Simulation summary

| Formula | Symmetry | System | Functional | Remark | net spin moment [μ_B/atom] | experimental value |
|---|---|---|---|---|---|---|
| NiPd | C2/m | - | r²SCAN | - | 0.6 | - |
| FeTe | - | sheet | r²SCAN | - | 1.2 | - |
| wurtzite manganese mononitride | - | -1% biaxial strain in the (0001) plane | GGA-PBEsol | - | 0.6 | - |
| Mn$_5$CuSe$_6$ | R$\bar{3}$ | - | PW91 | not the ground state | 1.7 | - |
| NiRuCl$_6$ | C2 | - | DFT-LDA | - | 0.0 | - |
| TiVI6 | P-31m | -0.5% uniaxial strain along [0001] | LDA (VWN) | - | 0.3 | - |
| FeCo$_3$ | P4/mmm | +2% biaxial strain in the (100) plane | PW91 | - | 1.9 | - |
| cubic perovskite BaRuO3 | Pm-3m | - | GGA-PBEsol | doubtful | 0.3 | saturation moment per atom = 0.16 μB (3C cubic perovskite) |
| VSe | Cmcm | - | PBE+U | - | 0.0 | - |
| Li$_4$RuIrO$_6$ | C2 | +2.4% biaxial strain in the (010) plane | GGA-PBE | - | 0.2 | - |
| CoNi$_5$O$_6$ | P$\bar{3}$m1 | - | SCAN | - | 0.1 | - |
| B2 GdAg | - | - | GGA-PBEsol | - | 3.6 | - |